Simulation summary

With PET-OMAD-S (machine-learned potential), we obtain for TaS4 in P4/mcc an average volume per atom of 18.1 Å³ per atom.
With LDA, we obtain for alpha-Al an average volume per atom of 15.8 Å³ per atom. Experimentally, Al (Fm-3m) has a volume of 16.60 Å³/atom (diffraction).
With PBEsol, we obtain for NiAgSrAs2 in I-4m2 (-1% isotropic strain within the (001) plane) an average volume per atom of 19.0 Å³ per atom.
With SevenNet-0 (machine-learned potential), we obtain for NiAg in R-3m an average volume per atom of 14.5 Å³ per atom.
With PET-OMAD-S (machine-learned potential), we obtain for NiPtSi2 in Pmc21 (-3.6% axial strain in the [010] direction) an average volume per atom of 13.2 Å³ per atom.
Calculations on Fe2BiTiO6 in R3 (+1% isotropic strain within the (0001) plane) with MACE-MPA-0 (machine-learned potential) yield an average volume per atom of 12.3 Å³ per atom.
With r2SCAN, we obtain for GaInNAs in I212121 an average volume per atom of 18.7 Å³ per atom.
Calculations on NbTi in Cmmm with PET-OMat-S (machine-learned potential) yield an average volume per atom of 17.7 Å³ per atom.
With MACE-MPA-0 (machine-learned potential), we obtain for InPS4 in I-4 (+1.5% isotropic strain within the (100) plane) an average volume per atom of 26.0 Å³ per atom. When unstrained InPS4 (I-4) is measured, the volume is 23.87 Å³/atom (diffraction).
Calculations on Zn3Mg2O5 in Imm2 (-1.5% isotropic strain within the (001) plane) with PBEsol yield an average volume per atom of 11.8 Å³ per atom.
With PBE, we obtain for CoMnTl2Br6 in P-3m1 (+2.25% isotropic strain within the (0001) plane) an average volume per atom of 32.0 Å³ per atom.
Calculations on Bi2O2Se in I4/mmm with r²SCAN+D4 yield an average volume per atom of 18.4 Å³ per atom. Experiment gives Bi2O2Se (I4/mmm) a volume of 18.49 Å³/atom (diffraction).
With CHGNet 0.3.0 (machine-learned potential), we obtain for cubic perovskite TiPbO3 an average volume per atom of 12.6 Å³ per atom. When TiPbO3 (P4mm) is measured, the volume is 12.63 Å³/atom (diffraction).
With PBEsol, we obtain for NiCoPtSi6 in P3m1 an average volume per atom of 13.8 Å³ per atom.
With TPSS, we obtain for Cd3SeTe2 in Imm2 an average volume per atom of 33.8 Å³ per atom.
With SevenNet-l3i5 (machine-learned potential), we obtain for Mo4NbEr in F-43m an average volume per atom of 18.1 Å³ per atom.
With PBEsol, we obtain for Zn2SeTe in R3m (+2% axial strain in the [0001] direction) an average volume per atom of 25.4 Å³ per atom.
With PET-OMAD-S (machine-learned potential), we obtain for SnGeS3Se in Ima2 an average volume per atom of 21.8 Å³ per atom.
Calculations on Zn3S2Se in P3m1 with Stillinger-Weber (force field) yield an average volume per atom of 20.8 Å³ per atom.
With PBE+D3(BJ), we obtain for TiWSe3Te in P3m1 an average volume per atom of 21.4 Å³ per atom.
Calculations on Ga3InPAs3 in Pm (-1.5% axial strain in the [010] direction) with MACE-MPA-0+D3(BJ) (machine-learned potential) yield an average volume per atom of 23.5 Å³ per atom.
With r2SCAN, we obtain for OsCdSrO4 in I4mm an average volume per atom of 13.2 Å³ per atom.
With PBEsol, we obtain for Sn4SSe2Te in C2/m an average volume per atom of 26.6 Å³ per atom.
Calculations on Ge3Si3N8 in Pm with optB88-vdW yield an average volume per atom of 11.8 Å³ per atom.
Calculations on WTaN2 in P-6m2 (-1.5% isotropic strain within the (10-10) plane) with PET-MAD-S 1.6 (machine-learned potential) yield an average volume per atom of 10.3 Å³ per atom.
Calculations on Sr5Ge3H in I4/mcm with PBE yield an average volume per atom of 29.2 Å³ per atom.
Calculations on Nb2Fe2CaO9 in Cmc21 with PBE+U yield an average volume per atom of 13.2 Å³ per atom.
With rev-vdW-DF2, we obtain for GeF2 in P212121 (-1.5% isotropic strain within the (100) plane) an average volume per atom of 15.8 Å³ per atom. When unstrained GeF2 (P212121) is measured, the volume is 16.73 Å³/atom (diffraction).
With PBEsol, we obtain for InAg in C2/m an average volume per atom of 20.1 Å³ per atom.
Calculations on ScIn4Al3N8 in Pm with PET-OMAD-S+D3(BJ) (machine-learned potential) yield an average volume per atom of 13.1 Å³ per atom.
With PBE+U, we obtain for MnCu4F7 in F-43m an average volume per atom of 15.8 Å³ per atom.
With r2SCAN, we obtain for Al3InN4 in Amm2 (Imm2 order) an average volume per atom of 11.6 Å³ per atom.